1. rhombohedral Pb$_3$CdSe$_2$Te$_2$ [R$\bar{3}$m, #166], (11$\bar{2}$0) in-plane biaxial strain of +0.75%: B3PW91 calculated band gap 1.38 eV
2. tetragonal ordered Ba$_{0.25}$Ca$_{0.75}$S [P4/mmm, #123]: MS0 electron effective mass 0.46 electron masses
3. L12 PdCu$_3$ [Pm$\bar{3}$m, #221], -3% uniaxial deformation along [111]: MS2 density of states within about 0.2 eV of the Fermi level 0.351 states/eV per atom, mean Fermi velocity 7.030 10⁵ m/s
4. orthorhombic BaMg$_6$Cu$_2$Au$_2$ [Amm2, #38]: r²SCAN density 5.790 g/cm³, mean distance to the nearest neighbour 2.781 Å, lattice constant a 4.444 Å, lattice constant b 7.694 Å, lattice constant c 13.49 Å, mean distance from the Cu site to its 8 nearest neighbours 2.767 Å
5. hexagonal V$_4$AuAlGe$_2$ [P$\bar{6}$m2, #187]: TPSS calculated band gap 0.00 eV
6. Sr2Pd4As3Sb [P-4m2]: N12 density of states within about 0.2 eV of the Fermi level 0.516 states/eV per atom
7. SrCo2GeP [Fmm2], I4mm order: PBEsol+DMFT largest lasting moment of a d shell in the paramagnet 0.144 μB, largest instantaneous moment of a d shell 1.386 μB, mass enhancement of the quasiparticles 1.245
8. anti-rutile dititanium nitride, -1.5% uniaxial deformation along [001]: GFN1-xTB (tight binding) volume 12.3 Å³ per atom; vs experiment: unstrained Ti2N (P42/mnm): volume = 12.37 Å³/atom (diffraction)
9. H8TiAs2F6 [P-3m1]: SevenNet-l3i5+D3(BJ) (machine-learned potential) (remark: doubtful: it relaxed to a cell whose proportions differ from the given one's by over 8%) formation energy -1.13 eV per atom
10. PdPtCu4Zn6 [I4/mmm]: GGA-PBEsol formation energy -0.25 eV per atom
11. orthorhombic Co$_2$Pd$_3$Fe [Pmm2, #25], -0.5% uniaxial deformation along [001]: AM05 magnetic moment 1.24 μB per atom
12. Cu2ZrTe3 [Imm2]: GGA-PBEsol volume 27.8 Å³ per atom
13. C14H12Cl6Si2 [P-1], at 0.5 GPa: rVV10 volume 12.6 Å³ per atom; vs experiment: C14H12Cl6Si2 (P-1) at ambient pressure: volume = 13.78 Å³/atom (293 K, diffraction)
14. trigonal LaNiO$_6$Br [P312, #149], 120° spin spiral: revPBE0 (remark: doubtful: the k-mesh, or the interpolation on it, may be too coarse) energy relative to the parallel start -8.646 meV per Ni atom
15. tetragonal ordered ZrW$_{0.5}$Mo$_{0.5}$ [P4mm, #99]: RPA@r2SCAN formation energy 0.07 eV per atom
16. MgVO3 [Cmcm], +2.4% biaxial strain in the (100) plane: HSE magnetic moment 0.20 μB per atom
17. monoclinic CaScAuSe$_3$ [P2$_1$/m, #11]: MS1 (remark: doubtful: it includes the strain energy of another functional's geometry) formation energy -1.43 eV per atom
18. cubic Y$_2$Ir$_6$B [Fm$\bar{3}$m, #225], (001) in-plane biaxial strain of -2%: PET-MAD-S 1.6 (machine-learned potential) energy relative to the unstrained cell 16.03 meV/atom, mean in-plane stress, positive in tension -8.691 GPa
19. cubic SbGaO$_3$ [Pm$\bar{3}$m, #221]: MACE-MPA-0 (machine-learned potential) volume 11.8 Å³ per atom
20. rhombohedral TiSn$_2$Se$_3$S$_3$ [R3, #146]: HSE06+D3(BJ) calculated smallest direct gap 1.239 eV
21. monoclinic FeGaI$_6$ [Cm, #8]: MACE-MPA-0+D3(BJ) (machine-learned potential) volume 40.2 Å³ per atom
22. SnIrSSe3 [Pm]: optB86b-vdW volume 21.6 Å³ per atom
23. orthorhombic ZrRh [Cmmm, #65]: r²SCAN density 9.136 g/cm³, mean distance to the nearest neighbour 2.781 Å, lattice constant a 6.510 Å, lattice constant b 6.957 Å, lattice constant c 3.116 Å, mean distance from the Zr site to its 11 nearest neighbours 2.923 Å
24. HfMnAuRh [F-43m], on the lattice of HfMnIrRh: GGA-PBEsol (remark: doubtful: two programs disagree under PBEsol) elastic constant C11 201.2 GPa